Calculated properties

According to r2SCAN, a substitutional Sc impurity at the Zr site (next to 2 N and 2 Ru) in RuZr₄N₂ (Cmcm) (1/16 substitution) has a substitution energy of 0.2 eV. According to LDA+U, the (010) surface of Li3SbNi2O6 (C2/m) (8.9 Å film) has a calculated bandgap energy of 2.3 eV. At the PBEsol level, Co3Si (I4/mmm) shows an average volume per atom of 10 Å3/atom. At the r2SCAN level, ZnCd₂S₃(101̄0) (P6₃mc) (3.5-Å-thick slab) shows an electron affinity of 3.4 eV. According to optB86b-vdW, a two-dimensional crystal of IrLi₂Cl₆ (R3̄) (2L) has a work function of 7.0 eV. According to GW (G0W0@r2SCAN), a substitutional Te impurity at the Si site in Zn₂SiO₄-II (1/4 substitution) has a calculated largest energy gap near the Fermi level of 3.968 eV and a calculated gap between the highest occupied and lowest unoccupied levels of 3.968 eV. Experimentally, undoped Zn2SiO4 (willemite, R-3) has a band gap of 5.4 eV. At the PBEsol level, InZnGeAs₃(010) (Cm) (4.1-Å-thick slab) shows an ionization energy of 5.1 eV. According to r2SCAN+D3(BJ), a two-dimensional crystal of NpSe₃ (P2₁/m) (1 ML) (remark: doubtful) has a work function of 5.3 eV. According to HSE06, AlZnPS(112̄0) (R3m) (5.7-Å-thick slab) has an ionization energy of 6.1 eV. At the r2SCAN-L level, Fe substituting for Ag in hcp Ag (P63/mmc) (1 in 36) shows an electronic density of states near the Fermi level (within about 0.4 eV) of 0.370 states/eV per atom, an electron spin polarization in an energy window around EF of -26.80 % and a highest spin magnetic moment among all atomic sites of 3.174 μB. According to PBEsol+DMFT, Cd5RuTe6 (P1) (close pair) has a long-time d-shell moment in the paramagnet (maximum over sites) of 0.090 μB and a highest instantaneous on-site magnetic moment of the d electrons of 1.349 μB. At the r2SCAN+D3(BJ) level, a substitutional vanadium impurity at the Hf site in SnHfSe₂Te₂ (P3̄m1) (1/4 substitution) shows an electron spin polarization in an energy window around EF of 42.05 %. At the r2SCAN level, CuCo₂Ti₃ (P3̄m1) shows a bulk modulus B of 150 GPa. At the r2SCAN+SOC level, HgCs₂F₅ (P4/mmm) shows an electronic density of states near the Fermi level (within about 0.4 eV) of 0.439 states/eV per atom. At the LDA level, a film, in (112̄0) orientation, of Al₆Cu₃Ir (~8 Å thick) shows a work function of 4.7 eV. At the r2SCAN+D3(BJ) level, ordered WVS₂.₅Te₁.₅ (Pm) shows an electronic density of states near the Fermi level (within about 0.4 eV) of 0.502 states/eV per atom. According to HSE06, SnTa₂Se₄(100) (Imm2) (5.1-Å-thick slab) has an electronic density of states near the Fermi level (within about 0.2 eV) of 0.182 states/eV per atom. At the r2SCAN level, a substitutional In impurity at the Sn site (site 1 of 2) in ordered Mg₀.₅Hg₀.₅SnAs₂ (I4̄) (1/8 substitution) shows a lattice parameter a of 6.095 Å, a c-axis length of 12.07 Å, a mean distance between the dopant and its 4 nearest neighbours of 2.633 Å and a per-atom volume change ΔV/V0 of -0.090 %. At the vdW-DF-cx level, AlGa₂P₃(010) (Cc) (17.3-Å-thick slab) shows a calculated lowest direct band-gap energy E_dir of 1.693 eV. At the r2SCAN level, a neutral Zr vacancy in HfZrAl4 (F-43m) (24-atom cell) shows an electronic density of states near the Fermi level (within about 0.4 eV) of 0.375 states/eV per atom. At the PET-OMAD-S (machine-learned potential) level, AlAg₂ (C2/c) shows an average volume per atom of 16 Å3/atom. At the SG4 level, Ba2PtPd (P21/m) shows an average volume per atom of 28 Å3/atom. At the HSE06 level, VBiMnO₅ (P1̄) shows a calculated largest energy gap near the Fermi level of 3.424 eV, a calculated gap between the highest occupied and lowest unoccupied levels of 3.424 eV and a highest spin magnetic moment among all atomic sites of 4.381 μB. When it is measured, the band gap is 1.8 eV (powder, diffuse reflectance). According to PBEsol, Zn₂HgS₃(010) (Fdd2) (17.6-Å-thick slab) has a surface energy of 0.4 J/m². At the r2SCAN+rVV10 level, the (100) surface of MgC2 (P42/mnm) (11.8 Å film) shows an ionization energy of 6.5 eV. At the r2SCAN level, a neutral Ta antisite on the Hf site (site 2 of 2) in a sheet of TaHf₃Se₈ (36 atoms per supercell) shows an electronic density of states near the Fermi level (within about 0.4 eV) of 0.270 states/eV per atom. At the MS0 level, In₃AgAu₆(100) (P2₁/m) (8.2-Å-thick slab) shows an electronic density of states near the Fermi level (within about 0.2 eV) of 0.264 states/eV per atom. At the PET-OMAD-S (machine-learned potential) level, a substitutional In impurity at the Ga site in ordered Sc₀.₄Ga₀.₂Al₀.₄N (R3̄m) (1/4 substitution) shows a substitution energy of 1.5 eV. According to PET-OMat-S (machine-learned potential), a substitutional Ta impurity at the vanadium site (site 1 of 3) in RuMoV₆ (P4/mmm) (1/24 substitution) has a substitution energy of 0.4 eV. According to r2SCAN, ordered LaPtSi₀.₅Ge₁.₅ (Amm2) has a heat of formation of -1.0 eV/atom. According to HISS, MnSc₂Ge₂ (P4/mbm) (remark: not the ground state) has an electronic density of states near the Fermi level (within about 0.2 eV) of 0.346 states/eV per atom, an electron spin polarization in an energy window around EF of -12.53 % and a highest spin magnetic moment among all atomic sites of 4.375 μB. According to SevenNet-l3i5 (machine-learned potential), La₂SrS₂F₄(100) (I4/mmm) (8.0-Å-thick slab) has a surface energy of 0.6 J/m².